First-principles data

Li2CoO3 (C2/m, monoclinic); r²SCAN+U; volume 8.0 Å³/atom
PbSnS2 (Cm); r²SCAN+rVV10; density 6.42 g/cm³; energy above competing phases 9 meV/atom; cohesive energy 3.77 eV/atom [experimental value: PbSnS2 (teallite, Pnma): density = 6.36 g/cm³ (measured specific gravity)]
CsRb2YBr6 (P21, monoclinic); DFT-HSE06; theoretical band gap 5.80 eV
ZnAlPSe (Pbam, orthorhombic); DD-RSH-CAM with spin-orbit coupling; theoretical excess of the least direct gap over the band gap by DD-RSH-CAM 0.03 eV
calcium ferrite-type CaAl2O4; DFT-r2SCAN; volume 9.4 Å³/atom [experimental value: CaAl2O4 (P21/c): volume = 12.76 Å³/atom (diffraction)]
V2FeH6 (Fm-3m); DFT-r2SCAN; formation energy -0.07 eV/atom
Pd2SeS3 (Cc); DFT-HSE06; theoretical least direct gap 2.08 eV
ZrMoI2Br4 (C2/m, monoclinic); r²SCAN+U; largest atomic moment 1.68 μB; magnetisation 0.08 T; lead of parallel spins over the best other order 1 meV per magnetic atom
Zr4Os3Cl2 (I4/mmm); DFT-PBE; formation energy -0.81 eV/atom
Co5Al3O12 (C2/m); r²SCAN+U; magnetic moment 0.00 μB/atom
La2MoO6 (I-42m, tetragonal); r²SCANh; theoretical least direct gap 4.98 eV; density 5.26 g/cm³; energy above competing phases 84 meV/atom [experimental value: band gap = 3.65 eV (powder, absorption edge from reflection spectrum)]
lead fluorobromide (Pnma, orthorhombic); HSEsol; formation energy -1.71 eV/atom
tungsten tetrachloride (P21/c, monoclinic); r²SCAN+U+rVV10 (remark: the magnetic order is undecided); largest atomic moment 1.21 μB; magnetisation 0.00 T; lead of parallel spins over the best other order 0.0 meV per magnetic atom
vanadium diantimonide (I4/mcm, tetragonal), double counting: fixed, kelvin: 600; PBEsol+DMFT at 600 K with a fixed double counting; magnetic ions' share of the states at the poorer edge of the gap by DMFT, taken as 0 if there is no gap or a wide band sets it 0.0 %
EuPt3Cu2 (P6/mmm, hexagonal); DFT-r2SCAN; largest atomic moment 6.71 μB; magnetisation 0.77 T; size of the spin polarisation at Fermi level 58 %; lead of parallel spins over the best other order 7 meV per magnetic atom
Sm3Bi2Te3 (P63/mcm, hexagonal); DFT-PBE (remark: 4f moments left out); magnetic moment 0.00 μB/atom
AuSiAs (R3m); r²SCAN+rVV10; shear modulus 34 GPa; Young's modulus 89 GPa
AgGaGeSe4 (I-4, tetragonal); r²SCAN+rVV10; formation energy -0.44 eV/atom
Mn2CoNiAs2 (P-4m2); DFT-r2SCAN; largest atomic moment 3.60 μB; magnetisation 0.95 T; size of the spin polarisation at Fermi level 87 %; lead of parallel spins over the best other order 172 meV per magnetic atom
MnGe (P4/mmm); DFT-r2SCAN; volume 15.2 Å³/atom
Sr3Ca2N10 (C2/m, monoclinic); DFT-PBE; density 3.70 g/cm³; cohesive energy 4.57 eV/atom; states at Fermi level 0.48 per eV per atom
TiNb2Ni9 (Pmmn, orthorhombic); DFT-r2SCAN; magnetic moment 0.00 μB/atom
Ba2PdTeO6 (Fm-3m, cubic); DFT-HSE06; formation energy -1.75 eV/atom
LaNiO3 (C2/m, monoclinic); r²SCAN+rVV10; largest atomic moment 1.37 μB; magnetisation 0.20 T
Lu2VO5 (C2/m, monoclinic); DFT-r2SCAN; formation energy -3.44 eV/atom
LaOs2B2 (Fddd, orthorhombic); DFT-PBE; volume 15.5 Å³/atom
UIrPtGaSi (P4/nmm, tetragonal); DFT-r2SCAN; density 13.66 g/cm³; energy above competing phases -53 meV/atom; cohesive energy 6.10 eV/atom; states at Fermi level 0.58 per eV per atom
MnO (Pa-3); DFT-r2SCAN; magnetic moment 0.00 μB/atom
zinc selenide; DFT-r2SCAN; density 5.27 g/cm³; energy above competing phases -527 meV/atom; cohesive energy 2.85 eV/atom [experimental value: density = 5.26 g/cm³ (theoretical density), cohesive energy = 2.58 eV per atom (bulk 3D crystal)]
MgAlCrO4 (P4122, tetragonal); r²SCAN+U; magnetic moment 0.00 μB/atom
lithium hydroxide (P4mm, tetragonal); r²SCAN+rVV10; formation energy -1.57 eV/atom [experimental value: LiOH (P4/nmm): formation enthalpy = -487.23 kJ/mol (298 K)]
Rb4BaS3 (Imm2, orthorhombic); r²SCAN+rVV10; magnetic moment 0.00 μB/atom